First-principles data

GW (G0W0@PBE) predicts that CuAu-ordered Al0.5In0.5As (uniaxial strain ε = -0.8% along [110]) has a calculated smallest direct gap of 1.173 eV.
SevenNet-0+D3(BJ) (machine-learned potential) gives ordered GaSe0.75S0.25 (P3m1) a lowest optical phonon at the zone centre (negative if imaginary) of 17.47 cm⁻¹.
DFT-LDA gives h-BN (uniaxial strain ε = -1.5% along [1-100]) a volume of 8.7 Å³/atom. In experiments on unstrained BN (P63/mmc), the volume is 9.04 Å³/atom (diffraction).
DFT (PBEsol) predicts that a 2D sheet of ordered Mo0.25W0.75Se2 has a calculated band gap of 1.58 eV.